r2SCAN predicts that Ge3Sn in P21/m has an average distance from the Sn site to its 4 nearest neighbors of 2.664 angstrom.

PBEsol gives La2BAlO6 in P4/mmm, tetragonal (remark: doubtful) a harmonic average of the effective mass of holes over crystal directions of 0.943 m_e.

PBE predicts that VPd2Pb in Fm-3m, cubic (remark: not the ground state) has a spin polarization near the Fermi level of 55.26 %.

LDA gives InAl3PAs3 in Pm, monoclinic a ΔE_f of -0.41 eV atom⁻¹.

PBEsol gives hcp Ag (+1.5% biaxial strain in the (0001) plane) an out-of-plane strain normal to (0001) of -1.197 %.

rev-vdW-DF2 gives W3Ag in P2/m, monoclinic (at 7.5 GPa) a density of states within about 0.2 eV of the Fermi energy of 0.627 states/eV per atom.

PBEsol predicts that Zn2HfGeO6 in R3, rhombohedral has an atomic volume of 10.5 Å3/atom.

r2SCAN gives Ga6AlP2As5 in R3m, rhombohedral (-2% uniaxial strain along [0001]) a harmonic average of the effective mass of holes over crystal directions of 0.193 m_e, a strain energy of 4.305 meV per atom and a uniaxial stress (+ tensile, − compressive) of -3.042 GPa.

PBEsol predicts that TiNbH4 in R-3m has a unit-cell parameter a of 3.147 angstrom, a length of lattice vector c of 15.41 angstrom, a crystallographic density D_x of 5.457 g cm⁻³ and a mean nearest-neighbour distance of 1.906 angstrom.

vdW-DF-cx predicts that ZrPCl in P-4m2, tetragonal (at 1 GPa) has an electron effective mass m* of 0.21 m_e.

r2SCAN predicts that MgCo2O4 in Pmmn, orthorhombic (remark: doubtful) has a harmonic average of the effective mass of holes over crystal directions of 3.487 m_e.

PBEsol gives Ca3Ag3PAs2 in P-6, hexagonal a calculated band-gap energy of 0.00 eV.

PW91 gives a sheet of HfSSe (remark: doubtful) an ionization energy of 5.98 eV.

As measured, unstrained AlTaO4 (Pbcn) has a volume of 10.06 Å³/atom (diffraction). PBEsol predicts that AlTaO4 in Pbcn (-0.5% biaxial strain in the (001) plane) has an atomic volume of 10.0 Å3/atom.

PBEsol gives TaW6N7 in R-3, rhombohedral a ΔE_f of -0.19 eV atom⁻¹.

When unstrained BN (hexagonal, P63/mmc) is measured, the band gap is 6.4 eV (approximate). non-SCC DFTB+LJ (tight binding) predicts that hexagonal BN (-2.4% biaxial strain in the (0001) plane) has a calculated band-gap energy of 3.46 eV.

PBE gives TiNiSi2 in P4/mmm, tetragonal (-1.5% biaxial strain in the (001) plane) a density of states within about 0.2 eV of the Fermi energy of 0.505 states/eV per atom, a strain energy of 4.964 meV per atom and an avg. in-plane stress (+ = tension) of -4.176 GPa.

PBE+D3(BJ) predicts that MoSSe in P3m1 has a ΔE_f of -0.84 eV atom⁻¹.

r2SCAN gives Sr3Cr2Ge4O14 in P1, triclinic a maximum local spin moment of 2.750 Bohr magnetons.

PBEsol gives In2Ga2P3As in Pmm2, orthorhombic (+1% uniaxial strain along [100]) a longest center-to-vertex distance in the Ga coordination polyhedron of 2.467 angstrom and an average transverse strain of -0.253 %.

r2SCAN gives orthorhombic Ca2Si in Pnma (-3% uniaxial strain along [010]) an atomic volume of 27.3 Å3/atom.

RPBE predicts that TiMo6Al in Pm-3 (-1.5% uniaxial strain along [111]) has a density of states within about 0.2 eV of the Fermi energy of 0.737 states/eV per atom, a strain energy of 2.143 meV per atom and a uniaxial stress (+ tensile, − compressive) of -2.895 GPa.

PBEsol predicts that CuPt-ordered Ga2PAs in R3m has an atomic volume of 21.3 Å3/atom.

PET-OMat-S (machine-learned potential) gives Ba3HfTi2O9 in P4/mmm, tetragonal (at 6 GPa) an atomic volume of 13.3 Å3/atom.

r2SCAN predicts that CuPF4 in R-3m has a crystallographic density D_x of 3.929 g cm⁻³, a mean nearest-neighbour distance of 1.872 angstrom, a unit-cell parameter a of 4.012 angstrom, a length of lattice vector c of 15.51 angstrom and an average distance from the P site to its 8 nearest neighbors of 2.242 angstrom.

r2SCAN gives ordered Sn0.5Ge0.5 in Pmma, orthorhombic (at 6 GPa) (remark: doubtful) a density of states within about 0.2 eV of the Fermi energy of 0.036 states/eV per atom.

LDA gives WC-type TaC a density of states within about 0.2 eV of the Fermi energy of 0.781 states/eV per atom and an average band velocity magnitude at E_F of 3.850 10⁵ m/s.

SevenNet-0 (machine-learned potential) gives BaHgBi in P6_3/mmc, hexagonal (at 1 GPa) (remark: doubtful: it relaxed to a cell whose proportions differ from the given one's by over 8%) an atomic volume of 35.8 Å3/atom.

PBE gives In2ScGaO6 in R3, rhombohedral (-2.4% uniaxial strain along [11-20], other dimensions held) a mean nearest-neighbour distance of 2.027 angstrom, a shortest Ga nearest-neighbour distance of 1.957 angstrom and a longest center-to-vertex distance in the Ga coordination polyhedron of 2.115 angstrom.

PBE predicts that ordered ZnSe0.2Te0.8 in R3m, rhombohedral has an electron effective mass m* of 0.08 m_e.

r2SCAN gives PbFe2SnO6 in Fm-3m, cubic a density of states within about 0.2 eV of the Fermi energy of 0.294 states/eV per atom, a spin polarization near the Fermi level of 17.68 % and a maximum local spin moment of 3.301 Bohr magnetons.

rev-vdW-DF2 gives TiSe in P63/mmc (-2.4% biaxial strain in the (0001) plane) a density of states within about 0.2 eV of the Fermi energy of 0.495 states/eV per atom, a strain energy of 11.73 meV per atom and an avg. in-plane stress (+ = tension) of -4.760 GPa.